DFT results

When Fe (Im-3m) is measured, the volume is 11.73 Å³/atom (diffraction). According to EAM (force field), bcc iron (Im-3m, #229) has a volume of 11.8 Å³/atom.
At the EAM (force field) level, tetragonal W4Mo3 (I4/mmm, #139) shows a shear modulus (Hill average) of 140.2 GPa, a Young's modulus (Hill average) of 362.6 GPa, an elastic constant C11 of 486.5 GPa, an elastic constant C12 of 194.5 GPa, an elastic constant C13 of 195.2 GPa and an elastic constant C33 of 487.9 GPa.
Measurements on SbI3 (R-3) find a band gap of 2.2 eV. At the DFT-LDA level, rhombohedral SbI3 (R-3) shows a calculated widest gap near the Fermi level of 1.963 eV and a calculated gap between filled and empty levels of 1.963 eV.
At the MACE-MPA-0 (machine-learned potential) level, a neutral Ti interstitial in Pb2ZrTiO6 (Pm) (30-atom cell, from the pure elements) (remark: doubtful: it relaxed to a cell whose proportions differ from the given one's by over 8%) shows a defect formation energy of 0.64 eV.
According to PBE+D3(BJ), the (11-20) face of trigonal SnSiC2 (P3m1, #156) (8.4 Å thick film) has an ionization energy of 4.67 eV.
At the DFT-LDA level, the Ga_In[0] defect (site 2 of 2) in trigonal In2GaSb3 (P3m1, #156) (biaxial ε∥ = +2% in (0001) ({111} in cubic indices), 24 atoms/cell, μi from the pure elements) (remark: doubtful: it includes the strain energy of another functional's geometry) shows a defect formation energy of 0.13 eV.
According to PET-OMAD-S (machine-learned potential), tetragonal TaNb3C2N2 (I4/mmm, #139) has an energy of formation of -0.91 eV/atom.
At the MS2 level, the (100) face of orthorhombic HfSnO4 (Cmmm, #65) (6.8 Å thick film) shows an ionization energy of 7.82 eV.
According to DFT (PBE), the Ga_In[0] defect in tetragonal InGaAl2N4 (I-4, #82) (32-atom host supercell, chemical potentials taken from the elemental phases) has a defect formation energy of -1.11 eV.
Experimentally, CdS (P63mc) has an ionisation energy of 7.26 eV (photoemission). At the vdW-DF2 level, the (10-10) face of wurtzite cadmium(II) sulfide (P63mc, #186) (10.9 Å thick film) shows an ionization energy of 6.19 eV.
According to r2SCAN meta-GGA, N substituting for O in GaAlO3 (R-3) (16.7% N) has a net spin moment of the cell of 1 μB and a largest spin moment on one atom of 0.298 μB.
According to DFT (PBEsol), the Zn_Al defect in trigonal YScAlN3 (P3m1, #156) (1/4 substitution) (remark: doubtful: the moment doesn't fit the electron count, so bands are partly filled on this k-mesh) has a net spin moment of the cell of 0.643 μB and a largest spin moment on one atom of 0.061 μB.
According to r2SCAN+rVV10, the Pt_Fe defect (12-fold site) in tetragonal Fe2As (diiron arsenide) (P4/nmm, #129) (1/16 substitution) has a density of states within about 0.4 eV of the Fermi level of 0.564 states/eV per atom, a spin polarisation near the Fermi level of -32.52 %, a net spin moment of the cell of 41.93 μB and a largest spin moment on one atom of 3.001 μB.
According to DFT (PBEsol), the (11-20) face of rhombohedral AlBN2 (R3m, #160) (4.3 Å thick film) has a calculated band gap of 0.98 eV.
According to r2SCAN meta-GGA, the Ti_Nb defect in AlB2-type niobium diboride (P6/mmm, #191) (1/8 substitution) has a lattice constant a of 3.094 Å, a lattice constant c of 3.310 Å, a mean distance from the doped site to its 12 nearest neighbours of 2.415 Å and a change in volume per atom of -0.933 %.
Experiment gives AlPO4 (phase not stated) an optical gap of 8.1 eV. According to HSE06@PBE, berlinite aluminum orthophosphate (P3121, #152) has a calculated band gap of 7.46 eV.
According to PBE+D2, the (110) face of zinc-blende SiGe (F-43m, #216) (slab thickness 7.9 Å, H-passivated) has an ionization energy of 4.57 eV.
According to DFT (PBE), the (11-20) face of 2H-LiNbS2 (8.4 Å thick film) has an electron affinity of 4.02 eV.
According to AM05, hexagonal HfZr (P-6m2, #187) has a density of states within about 0.2 eV of the Fermi level of 0.898 states/eV per atom and a mean Fermi velocity of 3.084 10⁵ m/s.
At the r2SCAN meta-GGA level, orthorhombic CsRb3Na2O6 (Pmm2, #25) shows a mean distance from Na to its 6 nearest neighbours of 2.597 Å.
Measurements on bulk Ge2SSe (alloy, Pnma) find a band gap of 1.28 eV (optical absorption). According to HSE06@PBE, a nanosheet of orthorhombic Ge2SSe (Pmc21, #26) (2 ML) has a calculated band gap of 1.66 eV.
Experimentally, GeS (Pnma) has a band gap of 1.6 eV (nanostructure, 60 layers, absorption edge). At the TPSS level, a nanosheet of α-germanium monosulfide (3 ML) shows a calculated band gap of 1.48 eV.
According to DFT (PBE), the V_Al[0] defect (10-fold site) in monoclinic La3Al11 (C2/m, #12) (28-atom host supercell) has a density of states within about 0.4 eV of the Fermi level of 0.370 states/eV per atom.
At the DFT (PBEsol) level, rhombohedral ZrTiN2 (R-3m, #166) shows a density of states within about 0.2 eV of the Fermi level of 0.404 states/eV per atom.
At the MACE-MPA-0 (machine-learned potential) level, the O_i[0] defect in monoclinic Pb4SnS2Se3 (C2/m, #12) (30-atom host supercell, chemical potentials taken from the elemental phases) shows a defect formation energy of -0.80 eV.
At the r2SCAN+rVV10 level, the (0001) face of hexagonal germanium oxide (9.6 Å thick film) shows an electron affinity of 4.83 eV.
At the DFT (PBEsol) level, a neutral Li vacancy in layered LiCoO2 (R-3m) (28-atom cell, from the pure elements) shows a defect formation energy of 2.81 eV.
Experimentally, CaMoO4 (I41/a) has a = 5.23, c = 11.44 Å and a density of 4.23 g/cm³ (powellite). At the DFT (PBEsol) level, scheelite-type CaMoO4 (I41/a) shows a lattice constant a of 5.210 Å, a lattice constant c of 11.31 Å, a density of 4.329 g/cm³, a mean distance to the nearest neighbour of 1.887 Å and a shortest distance between two atoms of 1.780 Å.
According to HSE06@PBE, the (11-20) face of trigonal LN (10.4 Å thick film) has an ionization energy of 7.84 eV.
According to DFT (PBEsol), the (11-20) surface of LiFeSSe (P3m1) (8.8 Å film) (remark: doubtful) has a work function of 4.23 eV.
According to DFT (PBE), the C_N defect (site 3 of 6) in trigonal InGa4YN6 (P3m1, #156) (1/18 substitution) (remark: doubtful: it includes the strain energy of another functional's geometry) has a substitution energy of 2.92 eV.
At the PBE+D3(BJ) level, a nanosheet of tetragonal CuSnO2 (P4mm, #99) (1L) shows a mean distance to the nearest neighbour of 2.022 Å, a height between the outermost atoms of 1.558 Å and a lattice constant a of 3.821 Å.